Ba$_6$Ag$_5$Ga (space group C2/m), neutral silver vacancy (VAg) (site 3 of 3), supercell of 24 atoms / DFT-HSE06 / density of states within about 0.4 eV of the Fermi level: 0.711 states/eV per atom
Y$_2$CdGe$_2$ (space group P4/mbm), gold-on-cadmium substitution (AuCd), 1-in-6 replacement / optB88-vdW / density of states within about 0.4 eV of the Fermi level: 0.346 states/eV per atom
K$_2$IBr$_3$ (space group C2/m) / MACE-MPA-0 (machine-learned potential) / volume: 45.7 Å³/atom
Mo$_2$Al$_2$B$_7$C (space group Fmm2), dopants on mutually distant sites / SG4 (remark: doubtful: it includes the strain energy of another functional's geometry) / interaction energy of the pair (negative for attraction): -0.106 eV
chalcopyrite silver gallium diselenide / LMBJ / computed widest gap near the Fermi level: 1.536 eV / computed gap between filled and empty levels: 1.536 eV [observed: band gap 1.7 eV (optical absorption edge)]
CdMg$_4$ZnO$_6$ (space group Cm), neutral cadmium self-interstitial ($\mathrm{Cd_{i}}$), 36-atom simulation cell, with respect to the elemental phases / DFT-r2SCAN / formation energy: 4.31 eV
Ta4Cr (space group I4/m), (100) surface, 10.8 Å film / r2SCAN+rVV10 / work function: 4.10 eV
Y6Sb5Se (space group C2/m), As substituting for Sb (site 2 of 3), 1 in 15 / DFT-HSE06 / density of states within about 0.4 eV of the Fermi level: 0.183 states/eV per atom
Mg$_2$NiCu$_3$ (space group R$\bar{3}$m), neutral nickel-on-copper antisite (NiCu), supercell of 24 atoms / vdW-DF-cx / density of states within about 0.4 eV of the Fermi level: 0.470 states/eV per atom
CsLiCdTe$_2$ (space group I$\bar{4}$m2) / DFT-HSE06 / electron effective mass: 0.20 m_e
L1₂-ordered Pd$_3$Ag(111) surface, thickness t = 4.5 Å / DFT-PBEsol (remark: doubtful) / density of states within about 0.2 eV of the Fermi level: 1.461 states/eV per atom
Zr$_3$AgZn$_2$ (space group P4/mmm), neutral zirconium vacancy (VZr) (8-fold site), supercell of 24 atoms / DFT-HSE06 / density of states within about 0.4 eV of the Fermi level: 0.639 states/eV per atom
3R beta-CuCNS (space group R3m), Te substituting for N, 1 in 13 / DFT-HSE06 (remark: doubtful: differences from other cells or methods may come from unequal k-meshes, smearings or other settings) / computed gap between filled and empty levels: 1.011 eV
Ba5Sb4 (space group Cmce) / sX-LDA / computed band gap: 0.50 eV
MgZr$_2$Al (space group I4/mmm), neutral hydrogen in an interstitial position ($\mathrm{H_{i}}$), 32-atom simulation cell, with respect to the elemental phases / DFT-PBEsol / formation energy: -0.60 eV
RuCu4Al10 (space group I4/mmm), neutral Al vacancy (site 2 of 3), 30-atom cell / DFT-r2SCAN / density of states within about 0.4 eV of the Fermi level: 0.372 states/eV per atom